formula, space group, method, cell volume per atom [Å³/atom], experimental value
AlNaS2, #166, r²SCAN, 17.9, -
La2TeI2, #166, vdW-DF3-opt2, 37.8, -
Si5P4, #82, r²SCAN, 19.7, -
Rb3CsS2, #115, r²SCAN, 40.7, -
AgBaF4, #140, r2SCAN+rVV10, 17.3, -
Pt2In3, P63/mmc, r²SCAN, 21.4, -
rubidium fluoroborate, #82, r2SCAN+rVV10, 14.0, RbBF4 (Pnma): volume = 15.61 Å³/atom (diffraction)
cesium trichlorochromate(II), #140, r²SCAN, 25.9, CsCrCl3 (P63mc): volume = 28.38 Å³/atom (diffraction)